Simulation summary

When Si2GeO6 in C222 (+3% biaxial strain in the (100) plane) is calculated with DFT-PBEsol, the lattice parameter a is 5.019 Å, the lattice parameter b is 9.356 Å, the c-axis length is 5.866 Å, the calculated density is 2.711 g/cc, the avg. NN distance r_NN is 1.649 Å and the out-of-plane strain normal to (100) is -2.970 %.
When In3P2As in C222 (+0.5% uniaxial strain along [010]) is calculated with DFT-PBE, the lattice parameter a is 6.024 Å, the lattice parameter b is 18.18 Å, the c-axis length is 6.027 Å, the calculated density is 4.844 g/cc, the avg. NN distance r_NN is 2.601 Å and the shortest In–X distance (X in the first shell) is 2.588 Å.
We ran r2SCAN+D4 on Al₆Se₅S in Cm, no. 8 (remark: doubtful) and found that its conduction-band effective mass is 0.46 m_0.
We ran DFT-PBE on LiMnO₂ in P2/c, no. 13 (+1.5% shear strain between [001] and [010]) (remark: doubtful: the differences between the cells may be largely numerical noise or rounding) and found that its directionally averaged hole effective mass (harmonic mean) is 0.857 m_0.
When K₂Br₃ in R3̄c, no. 167 (at 6 GPa) is calculated with DFT-PBEsol, the lattice parameter a is 8.216 Å, the c-axis length is 13.55 Å, the calculated density is 3.997 g/cc, the avg. NN distance r_NN is 2.954 Å, the shortest Br–X distance (X in the first shell) is 2.992 Å and the maximum first-shell Br–neighbour separation r_max is 3.013 Å.
When ZrTiSiGe in Pmm2 (-1.5% uniaxial strain along [100]) is calculated with WC, the D(E) averaged from about 0.2 eV below to about 0.2 eV above E_F is 0.514 states/eV per atom and the mean Fermi speed is 3.806 10⁵ m/s.
When Pb₂MgSSe₂ in Immm, no. 71 is calculated with DFT-PBE, the atomic volume is 26.7 Å^3/atom.
When Au4C3 in R-3m (at 2.5 GPa) is calculated with PET-OMat-S (machine-learned potential), the atomic volume is 14.8 Å^3/atom.
We ran DFT-PBEsol on Sr₂SnZrO₆ in P4/mmm, no. 123 and found that its atomic volume is 13.8 Å^3/atom.
In experiments on unstrained AuAgTe4 (P2/c), the volume is 27.81 Å³/atom (diffraction). When AuAgTe4 in P2/c (-1.5% biaxial strain in the (100) plane) is calculated with DFT-PBEsol, the atomic volume is 26.4 Å^3/atom.
We ran SevenNet-0 (machine-learned potential) on CrNbO₄ in Imm2, no. 44 and found that its min. optical phonon freq. at Γ (imag. as negative) is 60.31 1/cm.
We ran MACE-MPA-0 (machine-learned potential) on Ti3Co3GeSi2 in P-62m (+1% uniaxial strain along [1-100]) and found that its strain energy per atom is 0.642 meV per atom and its applied uniaxial stress (σ > 0 for tension) is 1.538 GPa.
We ran MACE-MPA-0 (machine-learned potential) on Na₃Ag₃P₂ in Pmmm, no. 47 and found that its min. optical phonon freq. at Γ (imag. as negative) is -67.50 1/cm.
When HfSnS4 in R-3m is calculated with DFT-PBE, the D(E) averaged from about 0.2 eV below to about 0.2 eV above E_F is 0.570 states/eV per atom.
When Cs₂SnGeI₆ in P4/m, no. 83 is calculated with DFT-PBE, the formation energy from the elements is -1.02 eV/atom.
When Al₅NP₄ in Imm2, no. 44 (-0.8% uniaxial strain along [010]) is calculated with DFT-PBE, the directionally averaged hole effective mass (harmonic mean) is 0.437 m_0, the strain energy per atom is 0.551 meV per atom and the applied uniaxial stress (σ > 0 for tension) is -1.183 GPa.
When Fe₆PtNi in P4/mmm, no. 123 (-1% biaxial strain in the (001) plane) is calculated with DFT-PBEsol, the computed energy band gap is 0.00 eV.
When rhombohedral Cr₂Se₃ in R3̄, no. 148 is calculated with optB86b-vdW, the net magnetic moment μ is 1.20 μB/atom.
We ran WC on ZrWC2 in Pmm2 and found that its D(E) averaged from about 0.2 eV below to about 0.2 eV above E_F is 0.762 states/eV per atom and its mean Fermi speed is 2.915 10⁵ m/s.
When Co₂Cu in P3̄m1, no. 164 (+2% biaxial strain in the (0001) plane) is calculated with DFT-r2SCAN, the net magnetic moment μ is 1.16 μB/atom.
When Ga₂AlP₃ in I4̄m2, no. 119 (-1.6% biaxial strain in the (001) plane) is calculated with DFT-PBE (remark: without LO-TO splitting), the ω_max(Γ) is 447 1/cm.
We ran SevenNet-l3i5 (machine-learned potential) on FeCoC2O6 in R-3 (-0.8% biaxial strain in the (0001) plane) and found that its atomic volume is 9.9 Å^3/atom.
We ran DFT-PBEsol on Nb4VN5 in C2/m (remark: not the ground state) and found that its D(E) averaged from about 0.2 eV below to about 0.2 eV above E_F is 0.512 states/eV per atom and its maximum atom-resolved spin moment is 0.000 μ_B.
We ran DFT-PBE on Mn₂Ir₅GeP₂ in Pbam, no. 55 and found that its net magnetic moment μ is 0.00 μB/atom.